orthorhombic TaLi₃O₄ (Pmn2₁, #31), +1% uniaxial strain parallel to [001]
functional: HSE06
theoretical minimum direct energy gap: 7.226 eV
experimental value: unstrained TaLi3O4 (alloy, Fm-3m): smallest direct gap = 4.95 eV (diffuse reflectance)

monoclinic Zn₂CdMg₃Te₆ (Pm, #6)
functional: HSE06@PBE
theoretical minimum direct energy gap: 2.059 eV

tetragonal ordered Ge₀.₅Si₀.₅S₂ (I4̄, #82), under biaxial strain of +2% in the (001) plane
functional: HSE06@PBE
theoretical minimum direct energy gap: 3.751 eV

tetragonal NbAlO₄ (P4̄m2, #115), at the lattice parameters of ScNbO₄
functional: HSE06
theoretical minimum direct energy gap: 3.114 eV

rhombohedral ScKO₂ (R3̄m, #166), under biaxial strain of +1.6% in the (0001) plane
functional: GW (G0W0@PBE)
theoretical minimum direct energy gap: 5.954 eV

orthorhombic ordered Hf₀.₅Ti₀.₅O₂ (Cmmm, #65)
functional: LDA
theoretical minimum direct energy gap: 2.086 eV

NaLaBiI (P4/mmm)
functional: r2SCANh
theoretical minimum direct energy gap: 0.493 eV

monoclinic CdP₄ (P2₁/c, #14)
functional: HSE06
theoretical minimum direct energy gap: 1.207 eV
experimental value: band gap = 0.91 eV

SnGe2SiO8 (Pmmm), +2% uniaxial strain along [010], other dimensions held
functional: HSE06@PBE
theoretical minimum direct energy gap: 2.742 eV

cubic perovskite AlYO₃, at 10 GPa
functional: GW (G0W0@PBE)
theoretical minimum direct energy gap: 5.400 eV

MgSn5O6 (P4mm)
functional: HSE03
theoretical minimum direct energy gap: 1.973 eV

rhombohedral BiTl₃Se₃ (R3m, #160)
functional: HSE06@PBE
theoretical minimum direct energy gap: 1.439 eV

MgHgZn3S5 (R3m)
functional: HSE06
theoretical minimum direct energy gap: 1.954 eV

rhombohedral GaBP₂ (R3m, #160), +0.5% uniaxial strain parallel to [0001]
functional: HSE06@PBE
theoretical minimum direct energy gap: 2.123 eV

BaPbTi2O6 (Pmm2), -1.5% biaxial strain in the (100) plane
functional: AM05
remark: doubtful: it relaxed to a cell whose proportions differ from the given one's by over 8%
theoretical minimum direct energy gap: 2.109 eV

fluorite CdF₂, -1.5% uniaxial strain parallel to [110]
functional: PBEsol
theoretical minimum direct energy gap: 3.351 eV
experimental value: unstrained CdF2 (Fm-3m): smallest direct gap = 8.7 eV

trigonal ordered Sn₀.₂Si₀.₈C (P3m1, #156)
functional: GFN1-xTB (tight binding)
theoretical minimum direct energy gap: 2.727 eV

ordered BiSbTe₁.₅Se₁.₅, 2D form, under an in-plane biaxial strain of -0.8%
functional: r2SCAN+D3(BJ)
theoretical minimum direct energy gap: 0.959 eV

orthorhombic ordered Ba₀.₅Ca₀.₅ZrO₃ (Amm2, #38)
functional: HSE06
theoretical minimum direct energy gap: 5.361 eV

SnZnO2 (P4mm)
functional: r2SCAN+rVV10
theoretical minimum direct energy gap: 2.008 eV

TiWO5 (I4mm)
functional: PBE
theoretical minimum direct energy gap: 0.724 eV

orthorhombic HfPbS₃ (Pnma, #62), -1.5% uniaxial strain parallel to [010]
functional: GLLB-SC
theoretical minimum direct energy gap: 2.567 eV

TiSn2SSe5 (P3m1), +3% uniaxial strain along [11-20]
functional: HSE03
theoretical minimum direct energy gap: 0.689 eV

rhombohedral Sb₂SSeTe (R3m, #160), under biaxial strain of +0.75% in the (0001) plane
functional: B3LYP
remark: doubtful: the step to a band edge, which was taken from another method's bands, may not hold here
theoretical minimum direct energy gap: 0.989 eV